NaCa2SbO (space group P4/mmm, no. 123) was studied in PBEsol (remark: doubtful), where its orientationally averaged electronic relative permittivity εr,∞ equals 10.66 and its n∞ (orientational average) equals 3.266. Al3GaS3Se3 (space group R3, no. 146) was studied in PBEsol (remark: doubtful), where its orientationally averaged electronic relative permittivity εr,∞ equals 9.504 and its n∞ (orientational average) equals 3.083. Li3BaSr2P3 (space group R32, no. 155) was studied in r2SCAN, where its orientationally averaged electronic relative permittivity εr,∞ equals 7.350 and its n∞ (orientational average) equals 2.711. Ga4Te3Se3 (space group P1, no. 1) (at 6 GPa) was studied in PBEsol (remark: doubtful), where its orientationally averaged electronic relative permittivity εr,∞ equals 11.85 and its n∞ (orientational average) equals 3.443. Within AM05, TeSeO6 (space group R-3, no. 148) (remark: doubtful) is found to have an orientationally averaged electronic relative permittivity εr,∞ of 6.009 and a n∞ (orientational average) of 2.451. Ba2SiGeO6 (space group P2_1, no. 4) was studied in EV93, where its orientationally averaged electronic relative permittivity εr,∞ equals 3.029 and its n∞ (orientational average) equals 1.740. Mg4SSe2Te (space group P-4m2, no. 115) was studied in LDA, where its orientationally averaged electronic relative permittivity εr,∞ equals 4.931, its n∞ (orientational average) equals 2.220 and its linear birefringence (e-ray index minus o-ray index) equals 0.000. Within r2SCAN, zinc metastannate (space group C2/m, no. 12) is found to have an orientationally averaged electronic relative permittivity εr,∞ of 3.977 and a n∞ (orientational average) of 1.994. Experiment gives AgAlSe2 (chalcopyrite, I-42d) at ambient pressure a refractive index of 2.47. Within PBEsol, chalcopyrite silver aluminum selenide (at 2 GPa) (remark: doubtful) is found to have an orientationally averaged electronic relative permittivity εr,∞ of 7.373 and a n∞ (orientational average) of 2.715. K3Cd2Cl7 (space group I4/mmm, no. 139) was studied in r2SCAN, where its orientationally averaged electronic relative permittivity εr,∞ equals 2.750, its n∞ (orientational average) equals 1.658 and its linear birefringence (e-ray index minus o-ray index) equals -0.017. Within PBEsol, Na3BrI2 (space group I4/mmm) is found to have an orientationally averaged electronic relative permittivity εr,∞ of 3.300, a n∞ (orientational average) of 1.817 and a linear birefringence (e-ray index minus o-ray index) of -0.009. Sr2YAgSe4 (space group P2/m, no. 10) (at 2 GPa) was studied in PBEsol (remark: doubtful), where its orientationally averaged electronic relative permittivity εr,∞ equals 7.447 and its n∞ (orientational average) equals 2.729. Within PBEsol, NaAg2BiBr3Cl3 (space group P1, no. 1) is found to have an orientationally averaged electronic relative permittivity εr,∞ of 4.500 and a n∞ (orientational average) of 2.121. In3AlP3As (space group Amm2, no. 38) (+2.4% biaxial strain in the (010) plane, other dimensions held) was studied in r2SCAN (remark: doubtful), where its orientationally averaged electronic relative permittivity εr,∞ equals 9.822 and its n∞ (orientational average) equals 3.134. Rb3LuBr6 (space group R-3, no. 148) was studied in r2SCAN, where its orientationally averaged electronic relative permittivity εr,∞ equals 2.601, its n∞ (orientational average) equals 1.613 and its linear birefringence (e-ray index minus o-ray index) equals 0.011. HgGaAlTe4 (space group I-4, no. 82) was studied in r2SCAN, where its orientationally averaged electronic relative permittivity εr,∞ equals 8.857 and its n∞ (orientational average) equals 2.976. Within PBEsol, Y2ScInN4 (space group Cmmm, no. 65) (at 8 GPa) (remark: doubtful) is found to have an orientationally averaged electronic relative permittivity εr,∞ of 10.14 and a n∞ (orientational average) of 3.184. Within r2SCAN, Ba2BeN2 (space group I4/mmm, no. 139) (-1.5% uniaxial strain along [100]) (remark: doubtful) is found to have an orientationally averaged electronic relative permittivity εr,∞ of 5.765 and a n∞ (orientational average) of 2.401. BaYAgSTe2 (space group Cmcm, no. 63) was studied in r2SCAN, where its orientationally averaged electronic relative permittivity εr,∞ equals 7.285 and its n∞ (orientational average) equals 2.699. Within r2SCAN+D3(BJ)-ATM, Fr2NaGaCl3F3 (space group Fmm2, no. 42) is found to have an orientationally averaged electronic relative permittivity εr,∞ of 2.559 and a n∞ (orientational average) of 1.600. Be2Ge2P3Sb (space group C2) was studied in PBEsol (remark: doubtful), where its orientationally averaged electronic relative permittivity εr,∞ equals 12.95 and its n∞ (orientational average) equals 3.598. KZrF5 (space group Immm, no. 71) was studied in SG4, where its orientationally averaged electronic relative permittivity εr,∞ equals 1.920 and its n∞ (orientational average) equals 1.386. Cs2SnCl3I (space group I4mm) was studied in PBEsol (remark: doubtful: two programs disagree under PBEsol), where its orientationally averaged electronic relative permittivity εr,∞ equals 4.170 and its n∞ (orientational average) equals 2.042. Within r2SCAN, Ca2SnSeS2 (space group C2, no. 5) is found to have an orientationally averaged electronic relative permittivity εr,∞ of 8.412 and a n∞ (orientational average) of 2.900. As measured, MgMoO4 (C2/m) at ambient pressure has a refractive index of 1.84 (powder, at 589 nm, greatest principal value, grain immersion in white light). wolframite-type magnesium molybdate (at 6 GPa) was studied in LDA, where its orientationally averaged electronic relative permittivity εr,∞ equals 4.906 and its n∞ (orientational average) equals 2.215. Ba3GeS4O (space group R3m, no. 160) was studied in r2SCAN+D3(BJ), where its orientationally averaged electronic relative permittivity εr,∞ equals 4.338, its n∞ (orientational average) equals 2.083 and its linear birefringence (e-ray index minus o-ray index) equals -0.161. When ZnTe (F-43m) is measured, the electronic permittivity is 7.3 (optical dielectric constant) and the refractive index is 3.1 (300 K, near band gap, long-wavelength side). ZnTe (space group F-43m) was studied in PBEsol (remark: doubtful), where its orientationally averaged electronic relative permittivity εr,∞ equals 9.071 and its n∞ (orientational average) equals 3.012. Sr2BaCaMg2P2As2 (space group Cm, no. 8) was studied in r2SCAN+D3(BJ), where its orientationally averaged electronic relative permittivity εr,∞ equals 7.450 and its n∞ (orientational average) equals 2.729. Within r2SCAN, Y2Si3N6 (space group C2/m, no. 12) is found to have an orientationally averaged electronic relative permittivity εr,∞ of 5.213 and a n∞ (orientational average) of 2.283. Within PBEsol, Fr2Se2S (space group Cmc2_1, no. 36) (remark: doubtful) is found to have an orientationally averaged electronic relative permittivity εr,∞ of 4.896 and a n∞ (orientational average) of 2.213. Within r2SCAN+D4, RbLi2BiBr6 (space group R-3) is found to have an orientationally averaged electronic relative permittivity εr,∞ of 3.079, a n∞ (orientational average) of 1.755 and a linear birefringence (e-ray index minus o-ray index) of -0.212. Within PBEsol, Mg2SnGeN4 (space group Pc, no. 7) is found to have an orientationally averaged electronic relative permittivity εr,∞ of 5.568 and a n∞ (orientational average) of 2.360.